First-principles data

Cu2Mg Laves phase
functional: r2SCAN
magnetic moment: 0.0 μB/atom

monoclinic Ga4O8Sn (C2/m)
functional: r2SCAN
bulk modulus: 165 GPa

orthorhombic CeMg3Pt2 (Pmc2_1)
functional: r2SCAN
formation energy: -0.8 eV/atom

Ba2HfO4 (I4/mmm), O vacancy
functional: the study of a defect in DD-RSH-CAM (on r2SCAN+rVV10's structures)
defect's deepest level by DD-RSH-CAM, from the nearer band edge: 2.43 eV
anion vacancy's donor level below the conduction-band bottom, by DD-RSH-CAM: 1.11 eV

cubic HSbTi3 (Pm-3m)
functional: r2SCAN
magnetic moment: 0.0 μB/atom

monoclinic Ag2HgSSe3Si (Cm)
functional: r2SCAN
electronic permittivity by r2SCAN: 8.17

InN, non-spin-polarized
functional: r2SCAN+rVV10
density: 6.92 g/cm³
cohesive energy: 3.87 eV/atom
expt.: InN (P63mc): density 6.81 g/cm³ (298 K), cohesive energy 175.2 kcal/mol

cubic GaGe16Mg31 (I-43m)
functional: B3LYP
magnetic moment: 0.0 μB/atom

tetragonal CsP2Rh2 (I4/mmm)
functional: r2SCAN
density: 5.96 g/cm³
energy above competing phases: -115 meV/atom
cohesive energy: 4.54 eV/atom
states at Fermi level: 0.27 per eV per atom

tetragonal BiMg7Pr24 (P4/mmm)
functional: r2SCAN
volume: 32 Å³/atom

trigonal Mg3O2Sc9 (P-3m1)
functional: r2SCAN
density: 3.05 g/cm³
energy above competing phases: 36 meV/atom
cohesive energy: 4.27 eV/atom
states at Fermi level: 0.84 per eV per atom

CaB2C2 (I4/mcm)
functional: HSE06
computed band gap: 1.0 eV

La16Pd31B32C16Sb (I-42m)
functional: r2SCAN
density: 7.89 g/cm³
energy above competing phases: 68 meV/atom
cohesive energy: 5.89 eV/atom
states at Fermi level: 0.35 per eV per atom

stannite Cu2ZnGeS4 (I-42m)
functional: the study of doping limits (r2SCAN, against HSE06's band edges)
n-type doping limit below the conduction-band bottom: 0.80 eV
p-type doping limit above the valence-band top: 0.21 eV
higher doping limit: 0.80 eV

orthorhombic Dy3Ni4Si4 (Immm)
functional: r2SCAN
density: 7.99 g/cm³
energy above competing phases: 61 meV/atom
states at Fermi level: 0.55 per eV per atom

Y2MnFeO6 (P21/c)
functional: r2SCAN
shear modulus: 78 GPa
Young's modulus: 204 GPa

triclinic Cu7GeZn4 (P-1)
functional: r2SCAN
bulk modulus: 136 GPa

tetragonal As4CdGe2Mg (102) (I-4)
functional: r2SCAN+rVV10
surface energy: 0.8 J/m2

Ir32In15B32P (C2/m)
functional: r2SCAN
density: 13.60 g/cm³
energy above competing phases: 62 meV/atom
cohesive energy: 6.01 eV/atom
states at Fermi level: 0.35 per eV per atom

Ti3SnO8 (Immm)
functional: r2SCAN+U
volume: 11 Å³/atom

tetragonal IrZr2 (I4/mcm)
functional: r2SCAN+rVV10
formation energy: -0.7 eV/atom

Hg3In2Se6 (C2)
functional: r2SCAN+rVV10
density: 6.97 g/cm³
energy above competing phases: 7 meV/atom
cohesive energy: 2.61 eV/atom

tetragonal InTeTm2 (P4/mmm)
functional: r2SCAN+rVV10
volume: 26 Å³/atom

cubic Lu2O7Pb2 (110) (Fd-3m)
functional: r2SCAN
surface energy: 1.3 J/m2

monoclinic CuIn31Se16Sn16 (P2)
functional: r2SCAN+rVV10
density: 5.50 g/cm³
energy above competing phases: 73 meV/atom
cohesive energy: 3.16 eV/atom

monoclinic Al7InLa7O24Zr (Cm)
functional: r2SCANh
magnetic moment: 0.0 μB/atom

orthorhombic Ba2In2O5
functional: G0W0 from r2SCAN (with r2SCAN's spin-orbit coupling added)
computed excess of the least direct gap over the band gap by G0W0 with spin-orbit coupling: 0.00 eV

CaAgZn (C2/m)
functional: r2SCAN
shear modulus: 17 GPa
Young's modulus: 47 GPa

rock-salt PbPo
functional: r2SCAN+rVV10
volume: 36 Å³/atom
expt.: volume 35.77 Å³/atom (diffraction)

tetragonal MgN5Zr4 (001) (I4/m)
functional: RPBE
remark: on (001), next to N and Zr
barrier to splitting gaseous H2 in RPBE: 0.76 eV
transition-state energy for splitting H2 in RPBE: 0.76 eV
energy of H2's fragments side by side in RPBE: 0.59 eV

Sr3Ni2Ga9 (Immm), (011) surface, another cut, no spin
functional: r2SCAN+rVV10
surface energy: 0.9 J/m2

alpha-O7Sr2V2 (010)
functional: r2SCAN
ionization potential: 7.4 eV